Calculated properties

NaCuC<sub>2</sub> [P4/mmm], +1% strain along the [100] axis, no transverse cell relaxation | DFT (PBEsol) (remark: without LO-TO splitting) | ω<sub>max</sub>(Γ) 1966 cm⁻¹
wurtzite MgSe [P63mc] | DFT-LDA | theoretical bandgap energy 2.37 eV [observed: MgSe (zinc blende, F-43m): band gap = 4.05 eV (300 K)]
AuPd [I4<sub>1</sub>/amd], same cell size and shape as AuCu | PBEsol+DMFT | largest local d moment surviving at long times in the paramagnet 0.032 μB | max. instantaneous d moment 0.639 μB | effective mass enhancement 1.045
Na<sub>2</sub>N<sub>2</sub>Cl [C2/m] | r2SCAN meta-GGA | N(E) within ~0.4 eV of E<sub>F</sub> 0.403 states/eV per atom | highest Γ-point phonon frequency of the simulation cell 1919 cm⁻¹
Ba2PbF6 [Immm] | r2SCAN meta-GGA | hole conductivity effective mass (directional harmonic mean) 3.058 m₀
CdHg<sub>2</sub>Zn<sub>2</sub>S<sub>5</sub> [I-4m2] | HSE06 hybrid DFT | lowest zone-center optical phonon frequency (negative if imaginary) 27.42 cm⁻¹
Mn2NiAl3 [P4/mmm] | DFT (PBEsol) | density ρ 5.596 g/cm³ | average nearest-neighbour interatomic distance 2.522 Å | unit-cell parameter a 2.759 Å | cell parameter along the c axis 9.727 Å | average Ni-site bond length (8 nearest neighbors) 2.480 Å
LaCoNiB<sub>2</sub> [I-4m2] | DFT (PBEsol) | product of resistivity and electron mean free path in the ab plane 17.51 10⁻¹⁶ Ω m² | ρλ along the c-axis 9.901 10⁻¹⁶ Ω m² | Hill-averaged Poisson ratio 0.255 | polycrystalline P-wave velocity 5.969 km s⁻¹ | transverse acoustic velocity v<sub>T</sub> in polycrystalline form 3.424 km s⁻¹ | Debye temperature derived from elastic moduli 483.8 K
DyRuSi<sub>3</sub> [I4mm] | MACE-MPA-0 (machine-learned potential) | bulk modulus B<sub>0</sub> 113 GPa
Ca<sub>2</sub>MgAl<sub>2</sub>Se<sub>6</sub> [P1] | HSE06 hybrid DFT | highest Γ-point phonon frequency of the simulation cell 398.9 cm⁻¹
Pt<sub>2</sub>CuAl [Cmmm] | HSE06 hybrid DFT | mean atomic volume 13.8 Å³ per atom
Cs<sub>5</sub>AgI<sub>4</sub> [I4/mmm] | DFT (PBEsol) | elastic tensor component C<sub>13</sub> 2.32 GPa | elastic tensor component C<sub>33</sub> 22.88 GPa | elastic tensor component C<sub>44</sub> 2.03 GPa | Hill-averaged Poisson ratio 0.305 | polycrystalline P-wave velocity 1.964 km s⁻¹ | transverse acoustic velocity v<sub>T</sub> in polycrystalline form 1.040 km s⁻¹
Ba<sub>3</sub>In<sub>3</sub>Ge<sub>2</sub>SbO<sub>14</sub> [P321] | SevenNet-l3i5+D3(BJ) (machine-learned potential) | formation energy from the elements -2.09 eV atom⁻¹
CdIn2SnO6 [R-3] | SCAN | conduction-band effective mass 0.20 m₀
TaNbGe [Fmmm] | DFT (PBEsol) | formation energy from the elements -0.39 eV atom⁻¹
LaAgTe [P4/nmm], uniaxial [100] strain of -1.5% | PET-MAD-S 1.6 (machine-learned potential) (remark: without LO-TO splitting) | ω<sub>max</sub>(Γ) 137 cm⁻¹
Au<sub>2</sub>InAlSe<sub>4</sub> [I-4] | HISS | theoretical minimum direct band gap 0.846 eV
Mg<sub>7</sub>S<sub>2</sub>Se<sub>2</sub>Te<sub>3</sub> [C2/m] | r2SCAN meta-GGA | lowest zone-center optical phonon frequency (negative if imaginary) 21.68 cm⁻¹
Ti3Ni2Ag3 [P-62m] | PBEsol+DMFT | theoretical bandgap energy 0.00 eV
Tl3SbS3 [R3m] | r2SCAN meta-GGA (remark: without LO-TO splitting) | ω<sub>max</sub>(Γ) 323 cm⁻¹ [observed: highest zone-centre phonon = 326 cm⁻¹ (powder, 77 K, infrared absorption)]
zinc-blende GaN [F-43m], +1.2% shear strain between [110] and [001] | PBEsol on HSE06 bands+SOC | electron mobility (directional average, 300 K) 2114 cm² V⁻¹ s⁻¹ | direction-averaged hole drift mobility at room temperature 116.8 cm² V⁻¹ s⁻¹ [observed: GaN (zincblende, F-43m): hole mobility = 40 cm²/(V s) (8e+16 carriers per cm³, p-type, highest measured); unstrained GaN (β, F-43m): electron mobility = 760 cm²/(V s) (300 K)]
CaLa<sub>2</sub>CuAl<sub>3</sub>Ge<sub>2</sub> [Amm2] | r²SCAN+SOC | mean atomic volume 22.0 Å³ per atom
Ga4NP2As [Pmm2] | PET-OMat-S (machine-learned potential) | lowest zone-center optical phonon frequency (negative if imaginary) 71.50 cm⁻¹
Mg<sub>2</sub>Hg<sub>4</sub>STe<sub>5</sub> [P3m1] | DFT (PBEsol) | mean atomic volume 32.4 Å³ per atom
HfTiGeSi<sub>3</sub> [C2] | PET-MAD-S 1.6 (machine-learned potential) | mean atomic volume 15.5 Å³ per atom
V3In [P4/mmm] | r²SCAN+rVV10 | N(E) within ~0.4 eV of E<sub>F</sub> 0.733 states/eV per atom
Nb<sub>2</sub>CSi [Imm2] | r2SCAN meta-GGA | formation energy from the elements -0.29 eV atom⁻¹
Sr<sub>2</sub>BiH<sub>2</sub> [I4/mmm] | HSE06 hybrid DFT | mean atomic volume 23.5 Å³ per atom
Ti<sub>4</sub>C<sub>2</sub>AsP [P-6m2] | PET-OMAD-S (machine-learned potential) | formation energy from the elements -1.08 eV atom⁻¹
body-centered cubic sulphur hexafluoride, at 2 gigapascals | DFT-LDA | lowest zone-center optical phonon frequency (negative if imaginary) -72.32 cm⁻¹
Ti<sub>6</sub>RhTe<sub>2</sub> [P-62m] | r2SCAN meta-GGA | mean atomic volume 17.8 Å³ per atom
Sn<sub>3</sub>S<sub>5</sub>Se [Cm] | rVV10 | lowest zone-center optical phonon frequency (negative if imaginary) 46.78 cm⁻¹